Simulation summary

Zr2InN (P63/mmc), +0.75% biaxial strain in the (0001) plane by HSE → density of states within about 0.2 eV of the Fermi level 0.335 states/eV per atom, energy relative to the unstrained cell 1.307 meV/atom, mean in-plane stress, positive in tension 1.851 GPa
cubic Laves phase TiCr$_2$, ε_[111] = +0.5%, uniaxial by r²SCAN → density of states within about 0.2 eV of the Fermi level 0.482 states/eV per atom, energy relative to the unstrained cell 0.241 meV/atom, uniaxial stress, positive in tension 1.156 GPa
hcp Co (P6$_3$/mmc), uniaxial [1$\bar{1}$00] strain of +2%, laterally clamped by r²SCAN → density of states within about 0.2 eV of the Fermi level 0.785 states/eV per atom, spin polarisation near the Fermi level -67.85 %, largest spin moment on one atom 1.854 μB, energy relative to the unstrained cell 4.102 meV/atom, uniaxial stress, positive in tension 5.885 GPa; vs lab value: unstrained Co (P63/mmc): ordered moment 1.71 μB (powder, for Co)
L12 Mn$_3$Ge (Pm$\bar{3}$m), biaxially strained by -2% in the (001) plane by LAK → density of states within about 0.2 eV of the Fermi level 0.939 states/eV per atom, mean Fermi velocity 3.836 10⁵ m/s, spin polarisation near the Fermi level -60.45 %, largest spin moment on one atom 3.877 μB; vs lab value: unstrained Mn3Ge (Pm-3m): ordered moment 0.87 μB (powder, for Mn, saturation magnetisation per Mn)
BAl$_3$Sb$_4$ (R3m), pressure: 0.5 GPa by r²SCAN → density of states within about 0.2 eV of the Fermi level 0.029 states/eV per atom
ordered Ga$_{0.6}$Al$_{0.4}$Bi (I$\bar{4}$m2) by DFT-LDA → density of states within about 0.2 eV of the Fermi level 0.049 states/eV per atom
Ir$_2$TiGa (Fm$\bar{3}$m) by GGA-PBEsol → density of states within about 0.2 eV of the Fermi level 1.339 states/eV per atom, mean Fermi velocity 1.857 10⁵ m/s, Drude plasma energy (mean over directions) 3.540 eV, resistivity times mean free path, ρλ (mean over directions) 9.290 10⁻¹⁶ Ω m²
body-centered cubic V, ε_[111] = -0.75%, uniaxial by HSE (remark: doubtful: the average over energy may be far from the value at the Fermi level itself, and can even change the other way) → density of states within about 0.2 eV of the Fermi level 1.312 states/eV per atom
eta-AuSn$_4$ (Ccce), uniaxial [100] strain of +1.6%, laterally clamped by r²SCAN → density of states within about 0.2 eV of the Fermi level 0.419 states/eV per atom, uniaxial stress, positive in tension 1.421 GPa
Zr$_2$Co$_2$Ag (Immm), +1.5% (001) biaxial strain, out-of-plane dimension fixed by HSE (remark: doubtful: it relaxed to a cell whose proportions differ from the given one's by over 8%) → density of states within about 0.2 eV of the Fermi level 0.543 states/eV per atom, spin polarisation near the Fermi level -7.92 %, largest spin moment on one atom 1.751 μB, energy relative to the unstrained cell 5.792 meV/atom, mean in-plane stress, positive in tension 3.404 GPa
La$_2$PTe (P4/mmm), lattice fixed to that of La$_2$AsTe by DFT-LDA → density of states within about 0.2 eV of the Fermi level 0.347 states/eV per atom, mean Fermi velocity 7.640 10⁵ m/s
Ta$_4$VCN$_4$ (P3m1) by PBEsol+SOC → density of states within about 0.2 eV of the Fermi level 0.369 states/eV per atom